Calculated properties

We ran evGW@r²SCAN on B20 RuGe (P213) (uniaxially strained by +2% along [111]) (remark: doubtful) and found that its computed direct band gap is 0.422 eV. In the lab, unstrained RuGe (B20 cubic, P213) shows a band gap of 0.15 eV (ceramic, electrical resistivity).
When C2Br4S2 (P21/c) (on the lattice of C2Cl4S2) is calculated with GW (G0W0@PBEsol), the computed direct band gap is 3.830 eV.
When ZnSc2SeS3 (Cm) is calculated with HISS, the computed direct band gap is 3.590 eV.
When trigonal TiSi3C4 (P3m1) (uniaxially strained by +0.8% along [0001]) is calculated with DD-RSH-CAM, the computed direct band gap is 2.218 eV.